DFT results

## BBeNO (R3m)
GGA-PBE results
atomic volume: 6.5 Å³ per atom

## O1-CoO<sub>2</sub> (P-3m1), element: Li
r²SCAN+U results
V<sub>avg</sub> for Li intercalation: 4.31 V
interstitial lithium storage capacity: 274 mAh/g

## AlAu<sub>4</sub> (P4/mcc)
r²SCAN results
atomic volume: 17.6 Å³ per atom
experimental value: AlAu4 (P213): volume = 16.59 Å³/atom (diffraction)

## MoO3 (P4/ncc)
r²SCAN+U results
atomic volume: 13.6 Å³ per atom
experimental value: MoO3 (Pnma): volume = 12.69 Å³/atom (diffraction)

## GeIrLi (Pnma)
r²SCAN results
E<sub>f</sub>: -0.48 eV/atom

## Cs<sub>2</sub>F<sub>6</sub>FeSn (Immm)
HSE results
redshift of the HSE06 gap E<sub>g</sub> upon FM alignment of the moments: 0.00 eV
HSE06 band gap E<sub>g</sub> for ferromagnetic ordering: 3.75 eV

## NaO<sub>3</sub>V<sub>2</sub> (P1)
r²SCAN+U results
E<sub>f</sub>: -2.23 eV/atom

## H<sub>6</sub>Rb<sub>2</sub>Si (Fm-3m), start: HSE06
G0W0@HSE06 results
min. E<sub>g</sub>^dir (G0W0, HSE06 start): 5.47 eV
smallest vertical gap relative to the band gap E<sub>g</sub>, both from HSE06-based G₀W₀: 0.40 eV

## I<sub>2</sub>Pb<sub>3</sub>S<sub>2</sub> (C2/m)
rev-vdW-DF2 results
E<sub>f</sub>: -0.61 eV/atom

## NaYPb (F-43m)
HSE results
calculated band gap: 1.09 eV

## Fe<sub>2</sub>O<sub>5</sub>Tl (P-1), element: Fe
r²SCAN, contact part results
Fe contact hyperfine field B<sub>c</sub>: 29.3 T

## europium zinc antimonide (EuZn2Sb2) (P-3m1, No. 164)
r²SCAN results
bulk modulus: 49 GPa

## Mo<sub>5</sub>Na<sub>2</sub>O<sub>16</sub> (Fmm2)
r²SCAN results
mass per unit volume: 4.35 g cm⁻³
cohesive energy per atom: 5.37 eV/atom

## Ca<sub>2</sub>N<sub>3</sub>Ta (Cc)
GGA-PBE results
net spin moment: 0.00 Bohr magnetons per atom

## AgCsSi<sub>2</sub>Te<sub>4</sub> (P2/m)
r²SCAN+rVV10 results
atomic volume: 35.9 Å³ per atom

## Mn<sub>2</sub>NiO<sub>4</sub> (Fdd2)
r²SCAN+U results
mass per unit volume: 5.13 g cm⁻³

## F<sub>6</sub>FeRb<sub>2</sub> (I4/mmm)
r²SCAN results
maximum on-site magnetic moment: 1.64 μ_B
saturation magnetisation μ_0M_s: 0.00 T
min(E<sub>non</sub>-FM) − E<sub>FM</sub>: 0.0 meV per magnetic atom

## Na<sub>2</sub>O<sub>4</sub>S (Cmcm)
GGA-PBE results
mass per unit volume: 2.58 g cm⁻³
energy above the convex hull of competing phases: 4 meV per atom
cohesive energy per atom: 4.32 eV/atom
experimental value: density = 2.697 g/cm³ (III, 298 K); Na2O4S (Fddd): cohesive energy = 4.26 eV per atom (enthalpy of atomisation at 298 K)

## ClFO<sub>2</sub> (P-1)
diffusion Monte Carlo on cohesion (with LDA's fixed nodes, against r²SCAN+rVV10) results
change in cohesive energy on going from DFT to diffusion QMC: -0.36 eV/atom

## orthorhombic-I ZrO2 (Pbca)
r²SCAN results
E<sub>f</sub>: -3.73 eV/atom
experimental value: ZrO2 (monoclinic, P21/c): formation enthalpy = -261.5 kcal/mol (298 K)

## CsF<sub>6</sub>K<sub>2</sub>Mo (F-43m)
r²SCAN+U results
E<sub>f</sub>: -2.99 eV/atom

## Be<sub>2</sub>CuFe<sub>3</sub>Si<sub>2</sub> (P-4m2), NM calculation
r²SCAN results
bulk modulus: 223 GPa

## NaV2O5 (C2/m)
r²SCAN results
calculated minimum direct band gap: 1.06 eV
experimental value: NaV2O5 (Pmmn): optical gap = 0.9 eV (single crystal, 300 K, ellipsometry)

## rutile HfO<sub>2</sub>
GGA-PBE results
mass per unit volume: 9.06 g cm⁻³
cohesive energy per atom: 7.65 eV/atom
experimental value: HfO2 (phase not stated): cohesive energy = 7.815 eV per atom (heats of formation); HfO2 (tetragonal, P42/nmc): density = 10.1 g/cm³